Calculated properties

PBE run on LaSc2S4I (P4/mmm) finished: electron band mass = 0.78 m0
PBEsol run on ScGaAl2O6 (R3) (remark: doubtful) finished: hole conductivity effective mass (directional harmonic mean) = 1.087 m0
r2SCAN run on LaScAl2O6 (I-42m), at 1.5 GPa finished: computed Eg (direct) = 3.511 eV
MACE-MPA-0 (machine-learned potential) run on K2La2Sb2O (Imm2) finished: isotropic shear modulus μ (Hill approximation) = 16.66 GPa, E_VRH = 43.14 GPa
r2SCAN run on SnSiGe2 (P-4m2) (remark: doubtful: the gap is so narrow that the bands may be crossed or inverted) finished: computed Eg (direct) = 0.127 eV
B3LYP run on ordered Sc0.25Ga0.25Al0.5N (P-42m), (001) in-plane biaxial strain of +0.8% finished: computed band-gap energy = 4.78 eV
PBE run on LaNiBN (P4/nmm), (100) in-plane biaxial strain of +1.5% finished: cell length c = 7.609 Å, volumetric mass density = 6.942 g/cm3, mean nearest-neighbor separation = 1.907 Å, shortest bond length from La to its first coordination sphere = 2.574 Å, distance from La to its farthest first-shell neighbor = 3.118 Å, out-of-plane strain ε⊥ for the (100) orientation = -1.528 %; vs experiment: unstrained LaNiBN (tetragonal, P4/nmm): c = 7.59 Å
PBE run on copper monoxide (P4_2/mmc), -1% axial strain in the [100] direction finished: mean atomic volume = 11.2 Å³ per atom; vs experiment: unstrained CuO (C2/c): volume = 10.13 Å³/atom (diffraction)
PBE+D3(BJ) run on SnSSe (C2/m), -2.25% uniaxial strain along [010], other dimensions held finished: E_strain = 4.619 meV atom⁻¹, σ (uniaxial, tension positive) = -2.762 GPa
PBE run on Co2PdNi4 (R-3m) (remark: doubtful) finished: E_form = 0.06 eV per atom
r2SCAN run on Ta2VC3 (I4/mmm), -0.75% biaxial strain in the (001) plane finished: cell length a = 3.075 Å, cell length c = 13.27 Å, volumetric mass density = 11.88 g/cm3, mean nearest-neighbor separation = 2.144 Å, shortest bond length from C to its first coordination sphere = 2.113 Å, distance from C to its farthest first-shell neighbor = 2.328 Å
PBE run on Ge2Sb2Se2Te3 (Cm) (remark: doubtful: it includes the strain energy of another functional's geometry) finished: E_form = -0.10 eV per atom
r2SCAN run on W2TeMoO12 (Pmmm) finished: mean atomic volume = 13.5 Å³ per atom
HSE06@PBE run on In3Ga3S2Se4 (Cm), -3% axial strain in the [100] direction finished: computed band-gap energy = 1.21 eV
PBEsol run on ordered Cd0.25Mg0.5Zn0.25O (Amm2), (001) in-plane biaxial strain of -1.2% finished: mean atomic volume = 13.3 Å³ per atom
Stillinger-Weber (force field) run on CdZn5S3Se3 (Cm) finished: wavenumber of the lowest-lying optical phonon at the Brillouin zone centre (negative if imaginary) = 73.35 cm^-1
WC run on LuScO3 (P3m1) finished: mean atomic volume = 11.7 Å³ per atom
r2SCAN run on diamond cubic Si (Fd-3m) finished: Poisson's ratio (Voigt–Reuss–Hill average) = 0.212, calculated Vickers hardness (empirical relation) = 10.47 GPa, speed of sound (longitudinal, polycrystalline) = 9.054 km/s, S-wave velocity of the polycrystalline material = 5.470 km/s, ΘD (elastic) = 662.0 K; vs experiment: Poisson's ratio = 0.27 (298 K), Knoop hardness = 1150 kgf/mm² (diamond, 300 K), longitudinal speed of sound = 8429 m/s, or 8.429 km/s, transverse speed of sound = 5.41 km/s, Debye temperature = 625 K (approximate value)
HSE06 run on nickelous oxide, sheet, uniaxial strain εyy = +1.6%, y in-plane and ⊥ shortest lattice vector finished: magnetic moment = 0.72 Bohr magnetons per atom
LDA run on VSn2S6 (P-3m1) (remark: doubtful: the average over energy may be far from the value at the Fermi level itself, and can even change the other way) finished: density of states N(E) averaged over approximately EF ± 0.2 eV = 0.320 states/eV per atom
PBEsol run on ordered Sn0.5Ge2.5N4 (R-3m), (11-20) in-plane biaxial strain of -0.8% finished: mean atomic volume = 10.4 Å³ per atom
PBE run on Mg3B5C (Amm2), (010) in-plane biaxial strain of +2.4% finished: computed band-gap energy = 0.00 eV
PET-MAD-S 1.6 (machine-learned potential) run on Sn3CdMgSe5 (Cm) (remark: without LO-TO splitting) finished: highest optical phonon frequency at Γ = 210 cm^-1
r2SCAN run on IrPtSi2 (Pmn2_1) finished: cell length a = 3.549 Å, cell parameter along the b axis = 5.449 Å, cell length c = 6.052 Å, volumetric mass density = 12.59 g/cm3, mean nearest-neighbor separation = 2.403 Å
r2SCAN run on Hf3Nb3C4 (P3m1) finished: volumetric mass density = 10.05 g/cm3, mean nearest-neighbor separation = 2.203 Å, cell length a = 3.232 Å, cell length c = 15.75 Å, mean first-shell distance ⟨R⟩ for the Nb site = 2.222 Å
PET-MAD-S 1.6+D3(BJ) (machine-learned potential) run on In3Ga3AlAs7 (R3m) finished: wavenumber of the lowest-lying optical phonon at the Brillouin zone centre (negative if imaginary) = 28.41 cm^-1
rVV10 run on AlB3N4 (C2/m), (001) in-plane biaxial strain of +0.5% finished: cell length a = 9.180 Å, cell parameter along the b axis = 5.296 Å, cell length c = 6.730 Å, volumetric mass density = 2.544 g/cm3, mean nearest-neighbor separation = 1.506 Å, shortest bond length from N to its first coordination sphere = 1.448 Å
HSEsol run on Ge5SSeTe3 (Cm), +3% uniaxial strain along [010] finished: computed Eg (direct) = 0.897 eV
HSE03 run on tetragonal lead(II) titanate finished: computed band-gap energy = 2.67 eV
PBE run on LiMn2S4 (Fd-3m), -0.75% uniaxial strain along [110] finished: mean atomic volume = 17.0 Å³ per atom
PET-MAD-S 1.6 (machine-learned potential) run on Pb2YTaF12 (C222) finished: mean atomic volume = 14.5 Å³ per atom
PBEsol0 run on ordered Mg0.2Zn0.8O (R3m), (0001) in-plane biaxial strain of +1% finished: computed Eg (direct) = 3.292 eV; vs experiment: Mg0.2Zn0.8O (alloy, Fm-3m): smallest direct gap = 4.73 eV (film, abstract says band gap)